DFT results

DFT-r2SCAN predicts that Ag2HgSiSe3S (P1) has a volume of 25 Å³ per atom.
DFT-r2SCAN predicts that TiSnS2 (titanium tin sulfide) (R-3m) has a volume of 21 Å³ per atom.
r²SCAN+rVV10 gives Na3SF (Pnma) a volume of 17 Å³ per atom.
In the lab, Ca2SiO4 (P21/c) shows a volume of 12.33 Å³/atom (diffraction). DFT-HSE06 gives Ca2SiO4 (Pbam) a volume of 11 Å³ per atom.
DFT-r2SCAN gives BaSrCeBiO6 (P-1) a volume of 16 Å³ per atom.
DFT-r2SCAN gives the Li-Ag compound Li9Ag4 (Fmm2) a volume of 17 Å³ per atom.
When K2B4O5(OH)4·H2O (P-1) is measured, the volume is 10.28 Å³/atom (diffraction). DFT-r2SCAN gives K2B4O5(OH)4·H2O (P-1) a volume of 10 Å³ per atom.
DFT-r2SCAN predicts that Pt32C (platinum carbide) (Pm-3m) (ISPIN = 1) has a volume of 15 Å³ per atom.
r²SCAN+U gives Mn16Si15O45(CO3) (P1) a volume of 11 Å³ per atom.
DFT-r2SCAN gives PrPaO4 (praseodymium protactinium oxide) (I41/amd) a volume of 14 Å³ per atom.
DFT-r2SCAN gives orthorhombic SrHfO3 (Pnma) (ISPIN = 1) a volume of 14 Å³ per atom.
DFT-r2SCAN gives ReCd11As24 (rhenium cadmium arsenide) (C222) a volume of 25 Å³ per atom.